First-principles data

## N2TiV (space group C2/m, monoclinic)
CHGNet 0.3.0 (machine-learned potential) results
volume per atom: 9 A^3/atom

## U2CoC2 (space group I4/mmm)
HSE results
remark: without LO-TO splitting
highest Γ-point phonon frequency: 712 1/cm

## CrF2FeSe2 (space group Pm, monoclinic)
r2SCAN-L results
calculated VBM–CBM gap: 0.0 eV

## Sb2Se2Te (space group R-3m, rhombohedral)
LDA results
volume per atom: 27 A^3/atom
lab value: Sb2Se2Te (R3m): volume 28.79 Å³/atom (diffraction)

## LuNaTe2 (space group R-3m, rhombohedral)
r²SCAN results
E_f: -1.5 eV atom⁻¹

## GaMgPt (space group P-62m, hexagonal)
WC results
remark: doubtful: it includes the strain energy of another functional's geometry
ΔE (vs. I4mm phase): -87.16 meV atom⁻¹

## Co2FeRh (space group Pmm2, orthorhombic)
PET-OMat-S (machine-learned potential) results
remark: not the ground state
θD^el: 381.5 K

## AsCaRh (space group P213, cubic), pressure: 2 GPa
LDA results
volume per atom: 20 A^3/atom